DFT results

PBE+U run on α-MnNaO₂ [C2/m] (remark: not the ground state) finished: total magnetic moment per atom = 1.00 Bohr magnetons per atom
DFT (PBE) run on NiCo₂Mn₃ [P4/mmm], (001) in-plane biaxial strain of -0.8% finished: total magnetic moment per atom = 2.15 Bohr magnetons per atom
DFT (PBE) run on CoKO₂ [I-4], (001) in-plane biaxial strain of -1.5% finished: total magnetic moment per atom = 0.00 Bohr magnetons per atom
DFT (PBEsol) run on Cu₅Co₉ [P3m1], (0001) in-plane biaxial strain of -0.8% finished: total magnetic moment per atom = 1.01 Bohr magnetons per atom
WC run on MnB₂ [P6/mmm] (remark: not the ground state) finished: total magnetic moment per atom = 0.57 Bohr magnetons per atom; vs expt.: saturation moment per atom = 0.19 μB (per Mn atom, corrected for Mn3B4 impurity)
DFT (PBEsol) run on Cu₂Ni₂N [P4/mmm], -0.8% uniaxial strain parallel to [110] finished: total magnetic moment per atom = 0.06 Bohr magnetons per atom
DFT (PBEsol) run on IrCo7 [P-6m2] finished: total magnetic moment per atom = 1.48 Bohr magnetons per atom
optB88-vdW run on VWSeTe₃ [P3m1], (0001) in-plane biaxial strain of +2.4% finished: total magnetic moment per atom = 0.16 Bohr magnetons per atom
DFT (PBEsol) run on ordered Ba₀.₅Sr₀.₅VO₃ [P-6m2] finished: total magnetic moment per atom = 0.04 Bohr magnetons per atom
DFT (PBE) run on AlZnEuP₂ [P2₁/m], ε = +2.25% along [010], all other strain components zero finished: total magnetic moment per atom = 1.40 Bohr magnetons per atom
WC run on RhSr₂O₄ [I4/mmm] finished: total magnetic moment per atom = 0.15 Bohr magnetons per atom
DFT (r2SCAN) run on FeAgO₂ [R-3m] finished: total magnetic moment per atom = 0.63 Bohr magnetons per atom
DFT (PBEsol) run on Cu2AgF4 [Cmmm] finished: total magnetic moment per atom = 0.14 Bohr magnetons per atom
DFT (PBE) run on PdCo [P-6m2] finished: total magnetic moment per atom = 1.07 Bohr magnetons per atom; vs expt.: PdCo (alloy, Fm-3m): saturation moment per atom = 1.165 μB (magnetic induction)
AM05 run on Ru₂LaKO₆ [P4/mmm], strained +1.2% in shear between [110] and [001] (remark: doubtful) finished: total magnetic moment per atom = 0.00 Bohr magnetons per atom
DFT (r2SCAN) run on L10 FeNi, biaxially strained by +3% in the (100) plane, cell otherwise fixed finished: total magnetic moment per atom = 1.76 Bohr magnetons per atom; vs expt.: unstrained Fe0.5Ni0.5 (alloy, Fm-3m): saturation moment per atom = 1.56 μB (single crystal, 300 K, disordered, volume magnetization)
DFT (r2SCAN) run on TiZr₂NbO₈ [P-4m2] finished: total magnetic moment per atom = 0.04 Bohr magnetons per atom
DFT (PBEsol) run on GeMoTe₃, sheet (remark: not the ground state) finished: total magnetic moment per atom = 0.48 Bohr magnetons per atom
PBE+U run on Au₃Gd₂RbTe₅ [Cmcm] finished: total magnetic moment per atom = 0.00 Bohr magnetons per atom
r2SCAN+rVV10 run on NiIrSr₂O₆ [I4/m], under an applied pressure of 16 GPa (remark: doubtful: the run may have ended in a false, metastable or unconverged electronic or spin state) finished: total magnetic moment per atom = 0.00 Bohr magnetons per atom
DFT (PBE) run on GaCrF₅ [Immm], (010) in-plane biaxial strain of +4.5% finished: total magnetic moment per atom = 0.57 Bohr magnetons per atom
DFT (r2SCAN) run on VLaO₂S [P4/mmm], under an applied pressure of 8 GPa (remark: doubtful) finished: total magnetic moment per atom = 0.37 Bohr magnetons per atom
r2SCAN+rVV10 run on Re₂Se₄Cl₅ [P1] finished: total magnetic moment per atom = 0.09 Bohr magnetons per atom
DFT (PBE) run on MnWF6 [R-3], +1.6% biaxial strain in the (0001) plane finished: total magnetic moment per atom = 0.38 Bohr magnetons per atom
vdW-DF-C09 run on NiMnP₂S₆ [C2], (001) in-plane biaxial strain of -1.2% finished: total magnetic moment per atom = 0.30 Bohr magnetons per atom
PBE+U run on VSrBO₄ [Ccc2] finished: total magnetic moment per atom = 0.29 Bohr magnetons per atom
DFT (PBE) run on Ti₃C₂Cr [P6₃/mmc] finished: total magnetic moment per atom = 0.33 Bohr magnetons per atom
DFT (PBE) run on B2 MnPd (remark: not the ground state) finished: total magnetic moment per atom = 2.24 Bohr magnetons per atom
DFT (PBEsol) run on NiK₂O₂ [I4/mmm], biaxially strained by -3.6% in the (001) plane, cell otherwise fixed finished: total magnetic moment per atom = 0.40 Bohr magnetons per atom
DFT (PBE) run on FeMgTe₂ [P-4m2] (remark: not the ground state) finished: total magnetic moment per atom = 0.99 Bohr magnetons per atom
DFT (PBE) run on Ni₃Pt₃RuMn [P4mm], (001) in-plane biaxial strain of +1% finished: total magnetic moment per atom = 0.96 Bohr magnetons per atom
DFT (PBEsol) run on RhBaSrO₄ [I4mm], biaxially strained by +2.4% in the (001) plane, cell otherwise fixed (remark: doubtful) finished: total magnetic moment per atom = 0.12 Bohr magnetons per atom